Task: estimate the DD-r²SCANH with spin-orbit coupling result for La2ZrS5 [Pnma] (on the r2SCAN structure).
Answer: calculated band gap 2.07 eV

Q: What does vdW-DF3-opt2 give for monoclinic W$_{18}$O$_{49}$?
A: The W spin moment is 0.00 Bohr magnetons.

Q: What does PET-MAD, Reuss's bound at 300 K, on a structure that the potential relaxed and DFT didn't give for cubic Laves phase LaAl$_2$ [Fd-3m]?
A: The bulk modulus B is 49 GPa.
Measurements on LaAl2 (Fd-3m) find a bulk modulus of 69 GPa.

Task: estimate the PBE+D3 result for magnesite (MgCO$_3$).
Answer: elastic stiffness coefficient c$_{33}$ 148 GPa, elastic stiffness coefficient c$_{44}$ 54.3 GPa and elastic stiffness coefficient c$_{66}$ 89.0 GPa
Experimentally, it has a C33 of 156 GPa (ultrasonic), a C44 of 58.4 GPa (Brillouin scattering) and a C66 of 93 GPa (Brillouin scattering).

Task: estimate the r²SCAN+D4 result for the Fe-V-Sn compound Fe$_2$VSn [Fm-3m] (remark: in its own antiferromagnetic order).
Answer: net magnetization 0.00 μB per atom

Task: estimate the B3LYP result for Mg3Al2Si3O12 [Ia-3d].
Answer: elastic stiffness coefficient c$_{33}$ 274 GPa, elastic stiffness coefficient c$_{44}$ 77.3 GPa and elastic stiffness coefficient c$_{66}$ 77.3 GPa
When it is measured, the C44 is 90 GPa (pyrope, garnet, single crystal, 298 K).

Task: estimate the revTPSS result for tetragonal spinel Mn$_3$O$_4$ (remark: in its own antiferromagnetic order).
Answer: net magnetization 0.00 μB per atom
In the lab, it shows a saturation moment per atom of 0.264 μB (body-centred tetragonal).

Task: estimate the TASK result for CaTa4O11 [P6322] (on the r2SCAN structure).
Answer: calculated E$_g$ (direct) 4.73 eV
When it is measured, the band gap is 4.5 eV (optical transmission).

Q: What does PBE give for α-SrSiO$_3$?
A: The average volume per atom is 15.3 Å3/atom.
As measured, it has a volume of 14.87 Å³/atom (293 K, diffraction).

Task: estimate the B3LYP result for BaNd$_2$Ti$_3$O$_{10}$ (barium neodymium titanium oxide) [P2$_1$/m] (remark: it relaxed far from the starting structure).
Answer: ε$_{inf}$ 4.49

Task: estimate the vdW-DF3-opt2 result for Hf$_2$SnC MAX phase.
Answer: formation energy -0.82 eV/atom

Task: estimate the BLYP result for CoPS$_3$ [C2/m] (remark: it relaxed far from the starting structure).
Answer: Co spin moment 0.92 Bohr magnetons
Experiment gives it an ordered moment of 3.5 μB (monoclinic layered, single crystal, for Co, 10 K, single-crystal neutron diffraction).

Task: estimate the rVV10 result for rock salt SrSe.
Answer: elastic stiffness coefficient c$_{33}$ 101 GPa, elastic stiffness coefficient c$_{44}$ 20.9 GPa and elastic stiffness coefficient c$_{66}$ 20.9 GPa

Task: estimate the revTPSS result for PbBi2S4 [Pnma].
Answer: calculated E$_g$ (direct) 1.18 eV

Q: What does PBE+U give for RbCoF3 [Pm-3m]?
A: The Co spin moment is 2.62 Bohr magnetons.
As measured, RbCoF3 (phase not stated) has an ordered moment of 3 μB (for Co, 4.2 K).

Q: What does B3LYP give for AgGaTe$_2$ (silver gallium telluride) [I-42d]?
A: The calculated band gap is 1.16 eV.
Experiment gives it a band gap of 1.32 eV (chalcopyrite, 298 K, direct).